1. ZnCo2Ge (Fm-3m), at 8 GPa: LDA density of states within about 0.2 eV of the Fermi level 0.742 states/eV per atom, mean Fermi velocity 2.629 10⁵ m/s
2. CuO4I (I-42m): revPBE+D3(BJ) (remark: doubtful) density of states within about 0.2 eV of the Fermi level 0.285 states/eV per atom
3. orthorhombic ordered CdS<sub>0.5</sub>Se<sub>0.5</sub> (Amm2): rev-vdW-DF2 (remark: doubtful) density of states within about 0.2 eV of the Fermi level 0.062 states/eV per atom
4. monoclinic Co<sub>2</sub>PtZrSi<sub>4</sub> (Pm), at p = 8 GPa: PBEsol density of states within about 0.2 eV of the Fermi level 0.422 states/eV per atom
5. trigonal MoW<sub>2</sub>HfN<sub>4</sub> (P-3m1), (10-10) plane strained biaxially by +1.5%: AM05 density of states within about 0.2 eV of the Fermi level 0.361 states/eV per atom
6. trigonal Ni<sub>2</sub>RuSi<sub>6</sub> (P-3m1): LAK density of states within about 0.2 eV of the Fermi level 0.240 states/eV per atom
7. tetragonal Al<sub>4</sub>CoRhFe<sub>2</sub> (P4/mmm): PBE (remark: doubtful) density of states within about 0.2 eV of the Fermi level 0.665 states/eV per atom
8. ZnGeTe2 (R-3m): PBEsol density of states within about 0.2 eV of the Fermi level 0.314 states/eV per atom, mean Fermi velocity 7.931 10⁵ m/s
9. face-centered cubic Co: LDA density of states within about 0.2 eV of the Fermi level 1.302 states/eV per atom, mean Fermi velocity 3.378 10⁵ m/s, spin polarisation near the Fermi level -48.43 %, shear modulus (Hill average) 123.5 GPa, Young's modulus (Hill average) 320.2 GPa, elastic constant C11 348.9 GPa; vs experiment: Young's modulus 199.7 GPa (β (fcc), 298 K), C11 225 GPa (298 K); Co (P63/mmc): shear modulus 79.3 GPa
10. MoSnS4 (Cmmm), on the lattice of VSnS4: PBE density of states within about 0.2 eV of the Fermi level 0.517 states/eV per atom, spin polarisation near the Fermi level 14.78 %, largest spin moment on one atom 0.728 μB
11. MnP-type NiSi (Pnma): PBE density of states within about 0.2 eV of the Fermi level 0.260 states/eV per atom
12. TaSe2, sheet, on the lattice of TaS2: PBE density of states within about 0.2 eV of the Fermi level 0.862 states/eV per atom
13. V3Mn3Sn2 (Pm), +2% uniaxial strain along [010], other dimensions held: LDA density of states within about 0.2 eV of the Fermi level 0.987 states/eV per atom, spin polarisation near the Fermi level 8.55 %, largest spin moment on one atom 1.454 μB
14. rocksalt TiN (Fm-3m), under biaxial strain of +1.5% in the (001) plane, other dimensions fixed: LDA density of states within about 0.2 eV of the Fermi level 0.424 states/eV per atom, mean Fermi velocity 7.010 10⁵ m/s
15. PbGa2Te4, sheet: PW91 density of states within about 0.2 eV of the Fermi level 0.260 states/eV per atom
16. RuNi (R-3m): LDA density of states within about 0.2 eV of the Fermi level 1.336 states/eV per atom, mean Fermi velocity 3.676 10⁵ m/s
17. AuBiSSe (R3m): PW91 density of states within about 0.2 eV of the Fermi level 0.143 states/eV per atom
18. δ-WN (P-6m2), +3% biaxial strain in the (0001) plane, other dimensions held: PBEsol density of states within about 0.2 eV of the Fermi level 0.525 states/eV per atom, mean Fermi velocity 6.821 10⁵ m/s, energy relative to the unstrained cell 46.12 meV/atom, mean in-plane stress, positive in tension 22.93 GPa
19. rhombohedral Cr<sub>3</sub>VSi<sub>4</sub> (R3), under biaxial strain of +2.4% in the (0001) plane, other dimensions fixed: PW91 density of states within about 0.2 eV of the Fermi level 1.004 states/eV per atom, energy relative to the unstrained cell 18.49 meV/atom, mean in-plane stress, positive in tension 9.723 GPa
20. monoclinic Ni<sub>2</sub>CoPtGe<sub>2</sub>Si<sub>2</sub> (Pm), (010) plane strained biaxially by -1.5%: PBE density of states within about 0.2 eV of the Fermi level 0.321 states/eV per atom, energy relative to the unstrained cell 2.713 meV/atom, mean in-plane stress, positive in tension -2.407 GPa
21. trigonal GeTaCSn (P3m1): LDA density of states within about 0.2 eV of the Fermi level 0.510 states/eV per atom, mean Fermi velocity 4.374 10⁵ m/s
22. hexagonal SnWTe<sub>4</sub> (P-6m2): PW91 density of states within about 0.2 eV of the Fermi level 0.386 states/eV per atom
23. W2Ta (Fmmm): LDA density of states within about 0.2 eV of the Fermi level 0.460 states/eV per atom, mean Fermi velocity 7.598 10⁵ m/s
24. NbSnS4 (P2/m): r²SCAN density of states within about 0.2 eV of the Fermi level 0.432 states/eV per atom
25. rhombohedral TiBiO<sub>3</sub> (R3m): TPSS density of states within about 0.2 eV of the Fermi level 0.635 states/eV per atom
26. monoclinic NiPd<sub>2</sub>RuSi<sub>4</sub> (Pm), uniaxial [100] strain of -1.2%: LDA (VWN) density of states within about 0.2 eV of the Fermi level 0.287 states/eV per atom
27. rhombohedral NbScCS (R3m), uniaxial [0001] strain of -2.4%: PBE density of states within about 0.2 eV of the Fermi level 0.300 states/eV per atom, mean Fermi velocity 3.341 10⁵ m/s
28. Hf2TiVN4 (P4mm), -3.6% uniaxial strain along [100]: PBEsol density of states within about 0.2 eV of the Fermi level 0.497 states/eV per atom, energy relative to the unstrained cell 18.72 meV/atom, uniaxial stress, positive in tension -15.71 GPa
29. rhombohedral MoTaC<sub>2</sub> (R-3m), at p = 9 GPa: PBE density of states within about 0.2 eV of the Fermi level 0.437 states/eV per atom, mean Fermi velocity 5.874 10⁵ m/s
30. NaCl-type ScSb: LDA density of states within about 0.2 eV of the Fermi level 0.188 states/eV per atom, mean Fermi velocity 6.403 10⁵ m/s
31. hexagonal SbNbTe<sub>4</sub> (P-6m2): LDA density of states within about 0.2 eV of the Fermi level 0.760 states/eV per atom
32. NiO (P4/nmm): rev-vdW-DF2 density of states within about 0.2 eV of the Fermi level 0.824 states/eV per atom, mean Fermi velocity 2.008 10⁵ m/s, spin polarisation near the Fermi level -7.50 %, largest spin moment on one atom 0.065 μB; vs experiment: NiO (Fm-3m): ordered moment 1.77 μB (for Ni)